Task: estimate the rev-vdW-DF2 result for tetragonal CsPb₂F₅ in I4/mmm.
Answer: atomic volume 19.6 Å^3/atom

Task: estimate the PET-OMat-S (machine-learned potential) result for TaAu5 in P4/mmm (-1.5% uniaxial strain along [100]).
Answer: atomic volume 17.8 Å^3/atom

Task: estimate the r²SCAN result for AgH in P63mc (remark: without LO-TO splitting).
Answer: highest-frequency Γ mode without LO–TO splitting 975 cm^-1

Q: What does BEEF-vdW give for Ta2Mo4C3 in C2/m (-2.4% biaxial strain in the (001) plane)?
A: The density of states within about 0.2 eV of the Fermi energy is 0.421 states/eV per atom.

Q: What does EAM (force field) give for tetragonal Au₃Cu in I4/mmm?
A: The single-crystal elastic constant C44 is 53.70 GPa and the ν_VRH is 0.396.

Q: What does PBEsol give for tetragonal ScTaRuIn in P4mm (remark: without LO-TO splitting)?
A: The highest-frequency Γ mode without LO–TO splitting is 225 cm^-1.

Task: estimate the PBEsol result for tetragonal SrEu₄Ag₅ in P4/mmm (cell parameters taken from SrCa₄Ag₅).
Answer: net magnetization 2.84 μ_B/atom

Task: estimate the r²SCAN result for wurtzite-stannite CZGS in Pmn2₁ (uniaxially strained by +1.6% along [010]).
Answer: hole effective mass (harmonic mean over directions) 0.532 m_e, strain energy 1.337 meV per atom and stress along the uniaxial loading direction (positive for tension) 1.595 GPa

Q: What does HSE06 give for cubic IrAl₂ in Fm-3m?
A: The atomic volume is 16.7 Å^3/atom.

Q: What does r²SCAN give for TiO2(B) in C2/m (+2.25% shear strain between [001] and [010])?
A: The CBM effective mass is 2.12 m_e.
When unstrained TiO2 (anatase, I41/amd) is measured, the electron mass is 1 m_e (single crystal).

Task: estimate the GLLB-SC result for monoclinic AuInGeSe₂S₂ in C2 (remark: doubtful).
Answer: hole effective mass (harmonic mean over directions) 0.389 m_e

Q: What does SCAN give for L12 TiPd3 in Pm-3m (-3% biaxial strain in the (111) plane)?
A: The computed energy gap is 0.00 eV.

Task: estimate the WC result for tetragonal YAlCu₂O₂Se₂ in P4mm.
Answer: density of states within about 0.2 eV of the Fermi energy 0.092 states/eV per atom

Task: estimate the HSE06 result for orthorhombic In₃B₃PSb₅ in Pmm2.
Answer: computed energy gap 0.00 eV

Task: estimate the SevenNet-l3i5 (machine-learned potential) result for hexagonal UPtGa in P-62m.
Answer: bulk modulus 123 GPa

Q: What does PBEsol give for rhombohedral La₂CoAg in R-3m?
A: The density of states within about 0.2 eV of the Fermi energy is 0.499 states/eV per atom and the energy per atom referenced to the P21/m structure is 99.36 meV per atom.

Q: What does HSE06 give for rhombohedral KAg₂PCl₆ in R3 (+1% isotropic strain within the (0001) plane)?
A: The atomic volume is 32.0 Å^3/atom.

Q: What does vdW-DF2 give for tetragonal ordered Cd₀.₂Hg₀.₈Te in I-4?
A: The bulk modulus is 27 GPa.

Task: estimate the PBEsol result for La2CdS4 in Fd-3m (remark: doubtful).
Answer: hole effective mass (harmonic mean over directions) 0.763 m_e

Q: What does PBEsol give for tetragonal RuFe₂ZnC in P4/mmm?
A: The net magnetization is 0.77 μ_B/atom.

Q: What does PET-MAD-S 1.6 (machine-learned potential) give for cubic In₂SnF₆ in Fm-3m?
A: The atomic volume is 18.0 Å^3/atom.

Task: estimate the MACE-MPA-0 (machine-learned potential) result for triclinic Sn₂HfGe₃Se₁₂ in P1.
Answer: atomic volume 30.3 Å^3/atom

Task: estimate the HSE06+D3 result for SnS2 in R-3m (+2.4% uniaxial strain along [1-100]).
Answer: computed energy gap 2.06 eV
As measured, unstrained SnS2 (P-3m1) has a band gap of 2.2 eV (298 K, direct).

Task: estimate the PBEsol result for monoclinic indium disilicate (In₂Si₂O₇) in C2/m (uniaxially strained by -0.8% along [001]).
Answer: computed energy gap 2.84 eV

Task: estimate the r²SCAN result for trigonal CrPtF₆ in P-31c.
Answer: enthalpy of formation -2.14 eV atom⁻¹

Task: estimate the LDA result for trigonal HfZrTaS₆ in P3m1 (remark: doubtful: it includes the strain energy of another functional's geometry).
Answer: enthalpy of formation -1.50 eV atom⁻¹

Task: estimate the EAM (force field) result for TaPd7 in Fm-3m.
Answer: bulk modulus 169 GPa

Task: estimate the PBEsol+SOC result for hexagonal RbKCsP in P6₃mc.
Answer: density of states within about 0.2 eV of the Fermi energy 0.506 states/eV per atom

Task: estimate the LDA result for monoclinic CsTlIn₂ICl₃ in Pm.
Answer: CBM effective mass 0.51 m_e

Task: estimate the r²SCAN result for monoclinic digallium triselenide (uniaxially strained by -2% along [001]).
Answer: atomic volume 24.9 Å^3/atom
In experiments on unstrained Ga2Se3 (Cc), the volume is 24.56 Å³/atom (diffraction).

Task: estimate the HSE06 result for orthorhombic Ti₃MoSi₄ in Pmmm (remark: doubtful: it includes the strain energy of another functional's geometry).
Answer: enthalpy of formation -0.46 eV atom⁻¹

Q: What does PET-OMat-S (machine-learned potential) give for rhombohedral LaAlO3 in R-3c (+2% biaxial strain in the (10-10) plane, other dimensions held)?
A: The strain energy is 10.33 meV per atom and the average in-plane stress (tensile positive) is 7.611 GPa.